{"formula": "orthorhombic Ti-Ru-Ag-Pt compound TiRuAgPt", "sg": "#47", "xc": "MACE-MPA-0 (machine-learned potential)", "volume [Å³ per atom]": 15.4}
{"formula": "orthorhombic ZnHg3SSe2Te", "sg": "#25", "xc": "r2SCAN", "volume [Å³ per atom]": 28.0}
{"formula": "NiAs-type beryllium telluride", "sg": "#194", "xc": "r²SCAN+D3(BJ)", "volume [Å³ per atom]": 18.9}
{"formula": "HfRhNiCu", "sg": "Pmmm", "case": "+1.6% biaxial strain in the (001) plane", "xc": "PBEsol", "volume [Å³ per atom]": 13.8}
{"formula": "tetragonal Al4PAs3", "sg": "#115", "case": "+1% biaxial strain parallel to (001)", "xc": "PET-MAD-S 1.6+D3(BJ) (machine-learned potential)", "volume [Å³ per atom]": 22.2}
{"formula": "LuAgO", "sg": "P4/nmm", "xc": "SOGGA", "volume [Å³ per atom]": 16.8}
{"formula": "rhombohedral SnSi7 (tin silicide)", "sg": "#146", "case": "+1.5% biaxial strain parallel to (0001)", "xc": "HSE06", "volume [Å³ per atom]": 19.8}
{"formula": "tetragonal Y-Ru-Au compound Y3Ru2Au", "sg": "#123", "xc": "PET-OMAD-S (machine-learned potential)", "volume [Å³ per atom]": 20.0}
{"formula": "monoclinic Ga3Al2N4As", "sg": "#8", "xc": "SevenNet-l3i5 (machine-learned potential)", "volume [Å³ per atom]": 13.0}
{"formula": "orthorhombic Ti-In compound Ti4In", "sg": "#71", "xc": "PET-OMAD-S (machine-learned potential)", "volume [Å³ per atom]": 17.5}
{"formula": "tetragonal barium triselenide (BaSe3)", "sg": "#113", "xc": "PET-MAD-S 1.6 (machine-learned potential)", "volume [Å³ per atom]": 28.8, "lab value": "volume 28.15 Å³/atom (diffraction)"}
{"formula": "Mg4MnRu3Al4", "sg": "Immm", "xc": "MACE-MPA-0 (machine-learned potential)", "volume [Å³ per atom]": 18.7}
{"formula": "tetragonal Mg-Cu-Ga compound Mg4CuGa", "sg": "#97", "case": "+3% biaxial strain parallel to (100)", "xc": "MS-B86bl", "volume [Å³ per atom]": 19.7}
{"formula": "tetragonal BSi2As", "sg": "#122", "case": "+1.5% biaxial strain parallel to (001)", "xc": "r2SCAN", "volume [Å³ per atom]": 16.6}
{"formula": "monoclinic CsZnInBr2Cl4", "sg": "#5", "xc": "HSE06", "volume [Å³ per atom]": 34.0}
{"formula": "rhombohedral Sn4P7N", "sg": "#146", "xc": "r2SCAN", "volume [Å³ per atom]": 19.9}